Computed values

orthorhombic MoMg$_3$P$_4$ (Pmn2$_1$, orthorhombic) was studied in hybrid DFT (HSE06), where its calculated electronic band gap equals 1.23 eV.

Within GW (G0W0 from r²SCAN), trigonal AlInScN$_3$ (P3m1, trigonal) (+1% isotropic strain within the (0001) plane) is found to have a calculated electronic band gap of 2.99 eV.

rhombohedral Ti$_5$Si (R32, rhombohedral) was studied in N12-SX, where its calculated electronic band gap equals 0.00 eV.

Within DFT (r2SCAN), LaAuZn3 (I4mm) (on the lattice of SrAuZn3) is found to have a calculated electronic band gap of 0.00 eV.

Within evGW@r²SCAN, tetragonal HgK$_2$Se$_2$ (I4/mmm, tetragonal) is found to have a calculated electronic band gap of 3.95 eV.

Within hybrid DFT (HSE06), SiS2 (Pnnm) is found to have a calculated electronic band gap of 1.62 eV.

Within rSCAN, InAlPAs (Pmm2) (+2% biaxial strain in the (001) plane) is found to have a calculated electronic band gap of 1.49 eV.

triclinic SnCsSe$_3$ (P$\bar{1}$, triclinic) was studied in hybrid DFT (HSE06), where its calculated electronic band gap equals 2.09 eV.

Within hybrid DFT (HSE06), monoclinic Ru$_2$O$_3$ (ruthenium sesquioxide) (C2/c, monoclinic) (at the lattice parameters of Nb$_2$O$_3$) is found to have a calculated electronic band gap of 0.00 eV.

trigonal AlGa$_2$PSb$_2$ (P3m1, trigonal) was studied in DFT (r2SCAN), where its calculated electronic band gap equals 0.00 eV.

Within hybrid DFT (HSE06), Mg2Cd3Se2S3 (Cm) is found to have a calculated electronic band gap of 2.52 eV.

CdGa4Bi4Se (R3m) was studied in vdW-DF3-opt1, where its calculated electronic band gap equals 0.00 eV.

In experiments on Al0.75Ga0.25N (alloy, wurtzite, P63mc), the band gap is 5.25 eV (film, 300 K, deep-UV photoluminescence). Within HSE12, monoclinic Al$_3$GaN$_4$ (C2/m, monoclinic) is found to have a calculated electronic band gap of 5.09 eV.

Within PBEsol+DMFT, tetragonal Al$_2$Co$_3$V (P4/mmm, tetragonal) is found to have a calculated electronic band gap of 0.00 eV.

Ti3Mo2Si2C7 (R3m) (-2.25% biaxial strain in the (0001) plane) was studied in hybrid DFT (HSE06), where its calculated electronic band gap equals 0.00 eV.

Experiment gives Si0.5Ge0.5 (alloy, amorphous) an optical gap of 1.45 eV (film, hydrogenated a-Si,Ge:H, about 50 at.% Ge, glow discharge, Tauc plot). Within DFT (PBEsol), cubic SiGe (I2$_1$3, cubic) is found to have a calculated electronic band gap of 0.00 eV.

Within DFT (r2SCAN), tetragonal Al$_3$NiLa (I$\bar{4}$m2, tetragonal) is found to have a calculated electronic band gap of 0.00 eV.

CsRbCa$_2$Sb$_2$ (P4mm, #99) (on the lattice of CsRbCa2Bi2) was studied in hybrid DFT (HSE06), where its calculated electronic band gap equals 1.96 eV.

Hf2MoAu (P4/mmm) was studied in HSE12s, where its calculated electronic band gap equals 0.00 eV.

monoclinic MnCaS$_2$O$_8$ (C2/m, monoclinic) (at the lattice parameters of CaCoS$_2$O$_8$) was studied in hybrid DFT (HSE06), where its calculated electronic band gap equals 5.83 eV.

Cs4KCuO2S (P4/mmm) was studied in r²SCANh, where its calculated electronic band gap equals 1.91 eV.

Within optB86b-vdW, ZnIn2S2TeSe (P1) is found to have a calculated electronic band gap of 0.95 eV.

Within hybrid DFT (HSE06), trigonal PdCs$_2$F$_6$ (P$\bar{3}$m1, trigonal) (at 20 gigapascals) is found to have a calculated electronic band gap of 4.18 eV.

LiCuAl2Te4 (I-4) was studied in GW (G0W0 from r²SCAN), where its calculated electronic band gap equals 2.60 eV.

triclinic Sn$_2$LiBr$_5$ (P$\bar{1}$, triclinic) (at the lattice parameters of LiSn$_2$Cl$_5$) was studied in DD-r²SCANH+SOC, where its calculated electronic band gap equals 2.73 eV.

Within PBEsol+SOC, tetragonal Au$_5$IrCr$_2$ (I4/mmm, tetragonal) is found to have a calculated electronic band gap of 0.00 eV.

Within hybrid DFT (HSE06), trigonal PtSnTiSe$_6$ (P312, trigonal) (at 1.5 gigapascals) is found to have a calculated electronic band gap of 0.54 eV.

cubic InCuAgSc (F$\bar{4}$3m, cubic) was studied in HISS+SOC, where its calculated electronic band gap equals 0.00 eV.

tetragonal AgNa$_2$PoF (P4/mmm, tetragonal) was studied in DFT (r2SCAN), where its calculated electronic band gap equals 0.00 eV.

Within hybrid DFT (HSE06), MgHg5S2Te4 (P3m1) is found to have a calculated electronic band gap of 0.00 eV.

Within HISS+SOC, cubic Al$_3$W (Pm$\bar{3}$m, cubic) is found to have a calculated electronic band gap of 0.00 eV.

tetragonal Co$_3$WTi$_4$ (P4/mmm, tetragonal) was studied in HSE12, where its calculated electronic band gap equals 0.00 eV.